Task: estimate the HISS result for the (001) cubic GaSe8V4 surface (thickness t = 5.0 Å) (remark: doubtful).
Answer: maximum site-projected spin moment 1.970 μB

Task: estimate the r²SCAN result for the (001) NbNiO4 surface (space group C2/m) (thickness t = 18.4 Å).
Answer: specific surface energy 0.4 J/m2

Task: estimate the r²SCAN0 result for Fe-langasite Fe3NbO14Si2Sr3 (remark: not the ground state).
Answer: theoretical maximum gap around the Fermi energy 5.105 eV, theoretical energy gap between occupied and unoccupied states 5.105 eV and maximum site-projected spin moment 4.239 μB
In the lab, it shows an ordered moment of 3.87 μB (for Fe, 1.8 K, neutron powder diffraction).

Task: estimate the LDA result for the (111) CIn2Ni6 surface (space group Fm-3m) (thickness t = 13.0 Å).
Answer: WF 5.0 eV

Task: estimate the r²SCAN result for LaNiGeN (space group P4/nmm).
Answer: volume per atom 16 Å³/atom

Task: estimate the HSE06+D3(BJ) result for niobium incorporated on the hafnium sublattice in HfTe3 (space group P21/m) (1 out of 8) (remark: doubtful).
Answer: substitution energy 1.2 eV

Task: estimate the r²SCAN result for a neutral nickel antisite on the platinum site in Al4NiPtRh2 (space group R-3m) (pure-element reservoirs, 32-atom supercell).
Answer: formation energy 0.9 eV

Task: estimate the HSE06+D3(BJ) result for neutral interstitial antimony in Sb3Se2 (space group R-3m) (35-atom host supercell, Sb-rich regime) (remark: doubtful: it includes the strain energy of another functional's geometry).
Answer: formation energy -0.1 eV

Task: estimate the GW (G0W0@HSE06) result for mercury incorporated on the cadmium sublattice (site 2 of 3) in Cd3S3Te2Zn2 (space group Cm) (1 out of 9).
Answer: theoretical maximum gap around the Fermi energy 1.595 eV and theoretical energy gap between occupied and unoccupied states 1.595 eV

Q: What does r²SCAN give for the (110) surface of TaW2Mo (space group F-43m) (4.5 Å film)?
A: The theoretical energy gap is 0.0 eV.

Q: What does LDA give for the (001) N4Ti4V surface (space group I4/m) (thickness t = 4.2 Å) (remark: doubtful: it includes the strain energy of another functional's geometry)?
A: The specific surface energy is 2.0 J/m2.

Q: What does sX-LDA give for the (110) F6PbZr surface (space group Cmme) (thickness t = 15.6 Å)?
A: The theoretical energy gap is 6.6 eV.